Calculations on the (11-20) surface of Na2ClBr in R-3m (11.9 Å film) with PBE+D4 (remark: doubtful: it includes the strain energy of another functional's geometry) yield a surface energy of 0.42 J/m².
Calculations on a neutral K vacancy (6-fold site) in K5Te3 in I4/m (32-atom cell, K-rich) with PBE yield a defect formation energy of 1.60 eV.
With HSE06@PBE, we obtain for a sheet of Sn2SeTe in C2/m (1 layer) a calculated smallest direct gap of 0.995 eV.
Calculations on YFe3 in R-3m with SevenNet-0 (machine-learned potential) yield an energy of formation of -0.14 eV per atom.
Calculations on the (100) ordered Mg0.5Zn0.5O surface in Cmmm (11.8 Å film) with r2SCAN yield a work function of 6.04 eV.
With PBEsol, we obtain for the (101) surface of Sc2BiO4Br in P4/mmm (3.6 Å film) an ionization potential of 5.84 eV.
Calculations on the (11-20) ordered Ge0.5Sn0.5S0.5Se0.5 surface in R3m (4.0 Å film) with r2SCAN yield a calculated smallest direct gap of 1.754 eV.
Calculations on rubidium auride in Pm-3m with PET-MAD-S 1.6 (machine-learned potential) yield a volume of 33.7 Å³ per atom. As measured, it has a volume of 34.64 Å³/atom (diffraction).
With optB88-vdW, we obtain for neutral antisite Si on the Ni sublattice in nickel monosilicide in Pmmn (32-atom cell, Ni-rich) (remark: doubtful: it includes the strain energy of another functional's geometry) a defect formation energy of 4.44 eV.
With r2SCAN, we obtain for a two-dimensional structure of 2H-tungsten disulfide in P6_3/mmc (2 layers) a mean electron mass of 0.61 electron masses.
Calculations on a neutral Pb vacancy in orthorhombic lead(II) oxide (32-atom cell) with HSE06@PBE yield a calculated widest gap near the Fermi level of 1.927 eV and a calculated gap between filled and empty levels of 1.927 eV. In the lab, undoped PbO (massicot (β), Pbcm) shows a band gap of 2.8 eV (approximate value).
With LDA, we obtain for the (110) zinc-blende indium antimonide surface in F-43m (9.3 Å film) an electron affinity of 4.19 eV. As measured, it has an electron affinity of 4.59 eV (single crystal, (110) face, photoelectric threshold minus gap).
With PBEsol, we obtain for the (10-10) Zr2TiN3 surface in P-3m1 (10.9 Å film) a work function of 3.60 eV.
Calculations on TaMn in Cmmm with PBE yield a volume of 14.7 Å³ per atom.
With PBEsol, we obtain for a neutral N vacancy (site 1 of 5) in ordered Hf0.2Zr0.6Ti0.2N in R3m (40-atom cell, from the pure elements) (remark: doubtful: it includes the strain energy of another functional's geometry) a defect formation energy of 3.74 eV.
Calculations on PtTe in R-3m with r2SCAN yield a density of states within about 0.4 eV of the Fermi level of 0.425 states/eV per atom.
With MACE-MPA-0 (machine-learned potential), we obtain for the (11-20) Pd2BiSb surface in P-6m2 (8.4 Å film) a surface energy of 0.67 J/m².
With PBE, we obtain for the (010) Al6P2As3Sb surface in Cm (18.2 Å film) an ionization potential of 5.12 eV.
Calculations on the (100) ordered Ta0.5Nb0.5Te4 surface in P422 (6.5 Å film) with LDA yield a work function of 4.81 eV.
Calculations on the (100) Ga2AlP3 surface in Imm2 (5.8 Å film) with HSE06@PBE yield a calculated smallest direct gap of 1.433 eV.
With LDA, we obtain for a neutral S-on-Nb antisite in a sheet of NbS2 (36-atom cell) (remark: doubtful) a density of states within about 0.4 eV of the Fermi level of 0.538 states/eV per atom.
Calculations on a two-dimensional structure of ordered Sn0.75Ge0.25SSe in P3m1 (1 layer) with PBE+D3(BJ) yield a hole mass (harmonic mean over directions) of 0.358 m_e.
With PBEsol, we obtain for MnP-type platinum silicide a volume of 14.8 Å³ per atom. When PtSi (Pnma) is measured, the volume is 14.79 Å³/atom (diffraction).
Calculations on the (100) RuCoSi2 surface in P2_1 (13.8 Å film) with PBE yield a density of states within about 0.2 eV of the Fermi level of 0.502 states/eV per atom, a spin polarisation near the Fermi level of -8.85 % and a largest spin moment on one atom of 0.660 μB.
With PET-MAD-S 1.6 (machine-learned potential), we obtain for Pt2Cd3InZn2 in I4mm a volume of 17.6 Å³ per atom.
Calculations on the (010) ordered In0.5Ga0.25Al0.25As surface in Cm (8.3 Å film) with HSE06@PBE yield a calculated band gap of 1.69 eV.
Calculations on a neutral Al self-interstitial in zinc-blende aluminum arsenide in F-43m (54-atom cell) with PBE yield a calculated widest gap near the Fermi level of 0.554 eV and a calculated gap between filled and empty levels of 0.000 eV. In experiments on undoped AlAs (sphalerite, F-43m), the band gap is 2.23 eV (298 K).
Calculations on the (11-20) NiAs-type chromium antimonide surface (6.0 Å film) with PBE yield a surface energy of 1.07 J/m².
Calculations on GaAl2B3As6 in Cm with PET-OMat-S (machine-learned potential) yield a volume of 18.4 Å³ per atom.
With r2SCAN, we obtain for the (111) vacancy-ordered double perovskite cesium hexachlorostannate surface (6.2 Å film) a calculated band gap of 3.51 eV. When bulk Cs2SnCl6 (vacancy-ordered double perovskite, Fm-3m) is measured, the band gap is 3.9 eV.
Calculations on the (110) zinc-blende copper(I) chloride surface in F-43m (5.8 Å film) with PBE (remark: doubtful: the cells may differ in a second way, such as a distortion that only some of them made, so their differences needn't come from the stated change) yield an ionization potential of 5.37 eV.
With HSE06, we obtain for a two-dimensional structure of scandium(III) telluride in R-3m (3 layers) an electron affinity of 4.60 eV.